Calculated properties

Task: estimate the r2SCAN result for Ta5AgIn4 (P4/mmm).
Answer: formation enthalpy 0.20 eV/atom

Q: What does SevenNet-l3i5 (machine-learned potential) give for CaGaAsO (P6₃mc, hexagonal) (shear strain of +2.25% between the [0001] and [1-100] directions)?
A: The elastic strain energy is 0.686 meV per atom and the shear stress τ is 0.508 GPa.

Q: What does PBEsol give for the Ag-Tl compound Ag₂Tl (Cmcm, orthorhombic)?
A: The θ_D from the mean sound velocity is 159.9 K.

Q: What does PBEsol give for ScWN3 (Pmc21)?
A: The average volume per atom is 11.7 Å³/atom.

Q: What does OFR2 give for barium platinum palladium arsenide (Ba₂Pt₂Pd₂As₃) (I-4m2, tetragonal) (same cell size and shape as Ba₂Pt₂Pd₂P₃)?
A: The theoretical band gap is 0.00 eV.

Q: What does r2SCAN give for HfV3Pb2C2 (P3m1)?
A: The average volume per atom is 15.2 Å³/atom.

Task: estimate the r²SCAN+D3(BJ) result for C₆H₁₀Br₂N₂Pt (P2₁/c, monoclinic) (under 4 GPa) (remark: doubtful: the cell isn't fully relaxed).
Answer: average volume per atom 9.5 Å³/atom
As measured, C6H10Br2N2Pt (P21/c) at ambient pressure has a volume of 12.18 Å³/atom (190 K, diffraction).

Task: estimate the MACE-MPA-0 (machine-learned potential) result for Sc2Hf5ZrN8 (I4/mmm) (-2% biaxial strain in the (110) plane).
Answer: elastic strain energy 17.73 meV per atom and direction-averaged in-plane stress σ_ip (positive for tension) -12.91 GPa